DFT results

trigonal Sn₂Se₃ (tin sesquiselenide) [P3̄m1] by rev-vdW-DF2 -> mean atomic volume 26.4 Å^3/atom
orthorhombic CaB₂C₁₄ [Cmm2] by DFT (r2SCAN) -> mean atomic volume 11.3 Å^3/atom
monoclinic PdCuO₃ [C2/m] by r2SCAN+U -> mean atomic volume 10.5 Å^3/atom
monoclinic Nb₄Cu₂O₁₁ [Cc] by DFT (r2SCAN) -> mean atomic volume 12.4 Å^3/atom
CaPt2Si2 [I4/mmm] by DFT (r2SCAN) -> mean atomic volume 18.0 Å^3/atom
hexagonal Mo₇Sc₂C₉ [P6̄m2] by DFT (r2SCAN) -> mean atomic volume 10.6 Å^3/atom
Cs4RbInPb8 [R-3m] by r2SCAN+rVV10 -> mean atomic volume 42.2 Å^3/atom
tetragonal BeSrI₄ [I4₁/a] by r2SCAN+rVV10 -> mean atomic volume 35.4 Å^3/atom
cubic InN (indium mononitride) [Pa3̄] by DFT (r2SCAN) -> mean atomic volume 14.5 Å^3/atom; vs measured: InN (P63mc): volume = 15.39 Å³/atom (diffraction)
rhombohedral PbMg₂N [R3̄m] by DFT (r2SCAN) -> mean atomic volume 17.5 Å^3/atom
K2TiCl6 [P21/c], no spin by r2SCAN+U+rVV10 -> mean atomic volume 25.5 Å^3/atom; vs measured: K2TiCl6 (Fm-3m): volume = 26.08 Å³/atom (diffraction)
cubic Tm₄S₃ [Pm3̄m] by DFT (r2SCAN) -> mean atomic volume 22.0 Å^3/atom
monoclinic Si₁₇C₁₈ [Cm] by DFT (r2SCAN) -> mean atomic volume 10.2 Å^3/atom
orthorhombic GaIn₂ScSr₂O₈ [Pmc2₁], nonmagnetic calculation by DFT (r2SCAN) -> mean atomic volume 12.5 Å^3/atom
cubic InZnNi₂ [Fm3̄m] by DFT (r2SCAN) -> mean atomic volume 13.4 Å^3/atom
BaAcScZrO6 [C2/m] by DFT (LDA) -> mean atomic volume 13.7 Å^3/atom